First-principles data

| Compound | Symmetry | Case | Theory | Remark | Result | observed |
|---|---|---|---|---|---|---|
| cubic SrTiO3 | Pm-3m | - | DFT (r2SCAN) | - | calculated direct band gap 2.562 eV | smallest direct gap = 3.75 eV (cubic perovskite, Γ-Γ) |
| ScB3N4 | No. 187 | - | DFT-LDA | - | density of electronic states g(E) within roughly 0.2 eV on either side of the Fermi level 0.265 states/eV per atom | - |
| cobalt tin phosphide Co4SnP | No. 187 | - | DFT (PBE) | - | net spin moment 0.2 Bohr magnetons per atom | - |
| Pd4FePt3 intermetallic | No. 139 | - | PET-OMat-S (machine-learned potential) | - | bulk modulus K 164 GPa | - |
| tin molybdenum selenide SnMoSe4 | No. 10 | - | vdW-DF | - | cell volume per atom 28 Å^3/atom | - |
| lithium carbide LiC | No. 71 | (010) in-plane biaxial strain of +2% | DFT (PBEsol) | - | reciprocal of the direction-averaged inverse hole effective mass 1.770 m₀; energy difference ΔE with respect to the unstrained lattice 2.265 meV atom⁻¹; direction-averaged in-plane stress σip (positive for tension) 1.791 GPa | - |
| zirconium vanadium nitride ZrVN2 | No. 123 | - | revTPSS | - | density of electronic states g(E) within roughly 0.2 eV on either side of the Fermi level 0.626 states/eV per atom; average electron speed at the Fermi level 4.052 10⁵ m/s; spin polarization P close to the Fermi level 45.11 %; highest spin magnetic moment among all atomic sites 1.265 μB | - |
| lutetium indium nitride Lu2InN3 | No. 71 | - | DFT (PBE) | doubtful | reciprocal of the direction-averaged inverse hole effective mass 0.587 m₀ | - |
| Ag2NiSn intermetallic | No. 25 | - | SevenNet-l3i5 (machine-learned potential) | - | Voigt–Reuss–Hill shear modulus 18.58 GPa; modulus of elasticity (Hill average) 52.76 GPa | - |
| CaAl2 intermetallic | No. 139 | constrained to the CaCd2 lattice | AM05 | - | softest optical mode frequency at q = 0 (negative if unstable) 139.3 1/cm | - |
| hafnium oxide HfO2 | No. 137 | +3% strain applied along the [100] axis | GW (G0W0 from LDA) | - | calculated bandgap energy 6.3 eV | unstrained HfO2 (phase not stated): band gap = 5.5 eV (approximate) |
| Fe2PtPd intermetallic | No. 123 | (100) in-plane biaxial strain of -3% | DFT (PBEsol) | - | cell volume per atom 13 Å^3/atom | - |
| ZB GaAs | - | (001) biaxial strain, ε∥ = +1.5%, ε⊥ = 0 | PET-OMat-S (machine-learned potential) | - | energy difference ΔE with respect to the unstrained lattice 4.360 meV atom⁻¹; direction-averaged in-plane stress σip (positive for tension) 1.899 GPa | - |
| indium aluminum antimonide In5AlSb6 | No. 156 | - | PET-OMAD-S (machine-learned potential) | - | softest optical mode frequency at q = 0 (negative if unstable) 24.04 1/cm | - |
| lanthanum palladium germanide LaPd2Ge2 | No. 139 | -3% strain applied along the [001] axis | DFT (PBEsol) | - | calculated bandgap energy 0.0 eV | unstrained LaPd2Ge2 (I4/mmm): band gap = 0 eV (a metal, no gap) |
| SnSi2Ge3 | No. 44 | (001) in-plane biaxial strain of +1.2% | DFT (PBE) | - | cell volume per atom 25 Å^3/atom | - |